First-principles data

Lu2Ge2O7 (lutetium digermanate) (C2/m) | r2SCANh | static dielectric constant ε_0 12
TiSe (titanium(II) selenide) (P-6m2) | r2SCAN+D4 | average volume per atom 17 A^3/atom; vs expt.: TiSe (P63/mmc): volume = 17.06 Å³/atom (diffraction)
B8ReTaY2 (Pmc21) | HSE06 hybrid DFT | computed direct band gap 0.23 eV
NaO6ScTi2 (R-3), gap: HSE06, wavelength: 589, thickness: 500 | r2SCAN with independent particles and HSE06's gap | polarization anisotropy of the absorption onset 0.08 eV | absorption coefficient at 589 nm 0.00 per μm | theoretical maximum solar cell efficiency for a film 500 nm thick 0.0 % | IPA optical dielectric constant 3.73 | Abbe number (ν_d) 29.4
Li3P (trilithium phosphide) (Fm-3m) | r2SCAN+rVV10, Reuss's bound at 300 K | bulk modulus (Reuss bound) at 300 K calculated with r²SCAN 41.1 GPa; vs expt.: Li3P (hexagonal Na3As-type, P63/mmc): bulk modulus = 30 GPa (powder, 300 K, XRD pressure-volume data)
Nb5O9Sr2 (P4/mmm) | r2SCAN, with independent particles | 248 nm k value of the film 1.00 | n_film(248 nm) 2.33
Cd2Te3O8 (C2/c), temperature: 900, bands: hse06, carriers: electrons, doping: 19 | strained cells' stresses (r2SCAN) | input longitudinal modulus for the AMSET calculation 61 GPa
GaLiP2Si7 (P3m1) | HSE06 hybrid DFT | net spin moment 0.0 μ_B/atom
beta-antimony(III) bromide | derived from HSE06 and from r2SCAN's bands fitted to HSE06's (with spin-orbit coupling) | computed fundamental gap including spin–orbit effects 3.72 eV
AlInO3 (P63/mmc) | r2SCAN meta-GGA | computed electronic band gap 3.0 eV
ordered MgSe0.75S0.25 (P63/mmc) | r2SCAN+rVV10 | density ρ 3.24 g/cm³ | E_hull (compound itself excluded from the hull) 68 meV per atom | atomization energy per atom 3.77 eV/atom
Ge4Ta3Y2 (P21/c) | r2SCAN meta-GGA | bulk modulus K 145 GPa